crystal & symmetry & system & theory & remark & result & lab value \\
\hline
orthorhombic ZrNb₃CrN₅ (zirconium niobium chromium nitride) & Imm2 & - & WC & - & density of electronic states g(E) within roughly 0.2 eV on either side of the Fermi level 0.422 states/eV per atom; spin polarization P close to the Fermi level 0.11 %; largest local magnetic moment (spin contribution) 1.901 μ_B & - \\
trigonal HgCd₇S₆Se₂ & P3m1 & - & PBEsol & - & median optical transition energy 4.694 eV; directionally averaged hole effective mass (harmonic mean) 0.217 m0 & - \\
triclinic BaCaHgP₂ (barium calcium mercury phosphide) & P1 & P1 order with 64% unlike pairs & PBEsol & - & energy per atom referenced to the Cmc21 atomic arrangement 72.73 meV/atom & - \\
wurtzstannite Cu₂ZnSnS₄ & - & - & HSE06 & - & cell length a 7.651 Å; b-axis length 6.669 Å; cell parameter along the c axis 6.330 Å; density ρ 4.518 g/cm3; mean nearest-neighbour distance 2.337 Å; min. Zn–1NN distance 2.347 Å & Cu2ZnSnS4 (tetragonal): density 4.49 g/cm³ (directly measured) \\
monoclinic NaMnO₂ (sodium manganese oxide) & P2/c & +1.5% uniaxial strain along [001] & HLE17 & - & net magnetization 0.0 Bohr magnetons per atom & - \\
tetragonal MnRu₂PtNi₄ intermetallic & P4/mmm & on the lattice of MnFe2PtNi4 & LDA & - & density of electronic states g(E) within roughly 0.2 eV on either side of the Fermi level 1.342 states/eV per atom; spin polarization P close to the Fermi level 10.70 %; largest local magnetic moment (spin contribution) 1.542 μ_B; magnetocrystalline anisotropy energy (MAE, easy axis positive) 0.065 meV/atom; magnetocrystalline anisotropy energy density (positive for an easy axis) 0.945 MJ/m³; local orbital moment on the most magnetic species 0.029 μ_B & - \\
monoclinic CdTe₂O₅ & C2/c & - & PBEsol & - & calculated min. direct gap 2.344 eV & - \\
trigonal PbCdSe₂ (lead cadmium selenide) & P3m1 & - & PBEsol & - & c11 46.13 GPa; c12 28.19 GPa; c13 29.51 GPa; c33 58.25 GPa; c44 -28.40 GPa & - \\
rhombohedral ZnInF₆ (zinc indium fluoride) & R-3 & +1.2% uniaxial strain along [0001] & PET-OMAD-S (machine-learned potential) & - & mean atomic volume 14 Å^3/atom & - \\
trigonal VWMoSe₆ (vanadium tungsten molybdenum selenide) & P3m1 & on the lattice of NbWMoSe6 & PBEsol & - & density of electronic states g(E) within roughly 0.2 eV on either side of the Fermi level 0.170 states/eV per atom; spin polarization P close to the Fermi level -39.76 %; largest local magnetic moment (spin contribution) 1.058 μ_B & - \\
trigonal Ca₂Al₂Se₃Te₂ & P-3m1 & - & rev-vdW-DF2 & - & lowest optical phonon frequency at Γ (imaginary shown as negative) 29.96 1/cm & - \\
tetragonal AlNb₂Mo intermetallic & P4/mmm & - & PBEsol & - & mean atomic volume 16 Å^3/atom & - \\
MnFe3Pt & I4mm & - & PBEsol & - & mean atomic volume 12 Å^3/atom & - \\
rhombohedral Rh₂Cu₂Zn intermetallic & R-3m & - & r²SCAN & - & formation enthalpy 0.0 eV per atom & - \\
trigonal Rh₄NiCu intermetallic & P3m1 & - & LDA & - & mean atomic volume 13 Å^3/atom & - \\
NaCl-type InAs & - & - & LAK & - & density of electronic states g(E) within roughly 0.2 eV on either side of the Fermi level 0.568 states/eV per atom; mean Fermi speed 7.316 10⁵ m/s & - \\
K2CdSiTe4 & Fmm2 & +0.75% biaxial strain in the (010) plane & r2SCAN+rVV10 & - & mean atomic volume 33 Å^3/atom & - \\
tetragonal Ni₆CoSi₇ (nickel cobalt silicide) & P4/mmm & - & MACE-MPA-0 (machine-learned potential) & - & c44 39.99 GPa; Poisson's ratio (Voigt–Reuss–Hill average) 0.444 & - \\
tetragonal TaPd₂Ni intermetallic & I4/mmm & - & HISS & - & lowest optical phonon frequency at Γ (imaginary shown as negative) 124.6 1/cm & - \\
B1 LaN & - & at 9 GPa & LDA & - & calculated band gap 0.0 eV & - \\
orthorhombic Fe₄PtPdNi₂ intermetallic & Cmmm & at 10 GPa & PBEsol+DMFT & - & largest persistent d-electron local moment in the paramagnet 2.216 μ_B; max. d-shell μ_inst 2.581 μ_B & - \\
InCrGaF6 & C2 & - & PBEsol & doubtful: two programs disagree under PBEsol & electron effective mass 2.29 m0 & - \\
trigonal SrTiV₂O₈ (strontium titanium vanadium oxide) & P-3m1 & +1.2% biaxial strain in the (11-20) plane & PBEsol & - & strain energy 1.333 meV/atom; average of the two in-plane principal stresses (tension taken as positive) 1.447 GPa & - \\
cubic Hf₂RuIr intermetallic & Fm-3m & - & r²SCAN & doubtful & mean atomic volume 17 Å^3/atom & - \\
In2Si2O7 & C2/m & - & PBEsol & - & mean atomic volume 12 Å^3/atom & volume 11.89 Å³/atom (300 K, diffraction) \\
CH3GeNO & Pnma & at 6 GPa & rVV10 & - & mean atomic volume 10 Å^3/atom & - \\
orthorhombic La₂FePdGe₄ (lanthanum iron palladium germanide) & Amm2 & spins ferromagnetic & vdW-DF-C09 & - & density of electronic states g(E) within roughly 0.4 eV on either side of the Fermi level 0.733 states/eV per atom; spin polarization P close to the Fermi level -32.49 %; largest local magnetic moment (spin contribution) 1.630 μ_B & - \\
tetragonal Cs₂SCl₄Br₂ & I4/mmm & - & LDA & without LO-TO splitting & ω_max(Γ) 357 1/cm & - \\
tetragonal Nb₂Mo₅ intermetallic & I4/mmm & -0.8% uniaxial strain along [110] & r²SCAN & - & density of electronic states g(E) within roughly 0.2 eV on either side of the Fermi level 0.507 states/eV per atom; strain energy 0.731 meV/atom; longitudinal stress in uniaxial tension (+) or compression (−) -1.930 GPa & - \\
cubic Pd₂MnGa intermetallic & Fm-3m & - & MACE-MPA-0 (machine-learned potential) & - & mean atomic volume 15 Å^3/atom & - \\
trigonal KMgBiBr₆ (potassium magnesium bismuth bromide) & P312 & at 3 GPa & r²SCAN & doubtful & directionally averaged hole effective mass (harmonic mean) 2.503 m0 & - \\
K3GaF6 & I4/m & - & PET-MAD-S 1.6+D3(BJ) (machine-learned potential) & - & mean atomic volume 16 Å^3/atom & K3GaF6 (Fm-3m): volume 16.26 Å³/atom (diffraction) \\